DFT results

Br5ILi2Te [Cm, monoclinic], under uniaxial strain of +2% in the [100] direction / rVV10 (remark: without LO-TO splitting) / top zone-centre optical mode 262 1/cm
MnNb2Ti3 [R-3m, rhombohedral] / r²SCAN / volume 16.2 Å3/atom
Si11Sn [Pmm2, orthorhombic] / r²SCAN / aggregate shear-wave velocity VS 4.766 km s⁻¹ / Debye temperature derived from elastic moduli 567.5 K
LaTi2CoIr [Cmcm] / HSE06 / formation energy -0.42 eV per atom
BaGa3H3Sn3Sr2 [R3, rhombohedral] / r²SCAN / volume 22.8 Å3/atom
B2LuO6Sc [R-3, rhombohedral], under uniaxial strain of -0.5% in the [0001] direction / PBEsol / volume 10.5 Å3/atom
ordered TiNbSe0.5S0.5 [Imma, orthorhombic] / rev-vdW-DF2 (remark: doubtful: it includes the strain energy of another functional's geometry) / TiNbSe–TiNbS mixing energy (P4/nmm endmembers as reference) 6.524 meV per atom
elemental silicon (Si) [Ia-3, cubic], under uniaxial strain of +1.5% in the [001] direction / SG4 (remark: doubtful: differences from other cells or methods may come from unequal k-meshes, smearings or other settings; without LO-TO splitting) / top zone-centre optical mode 471 1/cm [experiment: unstrained Si (Fd-3m): highest zone-centre phonon 521 cm⁻¹ (at room temperature, by Raman spectroscopy)]
NiAs-type AuSn / HSE06 / volume 23.0 Å3/atom [experiment: volume 22.35 Å³/atom (diffraction)]
MgZnSe2 [R-3m] / r²SCAN / volume 19.7 Å3/atom
Ca2AuO2Br [R-3m], -4.5% biaxial strain in the (0001) plane / AM05 / strain-induced change in total energy 32.91 meV per atom / average in-plane stress (tensile positive) -6.099 GPa
Al8Au3Ni [Pm-3m, cubic] / r²SCAN / volume 17.3 Å3/atom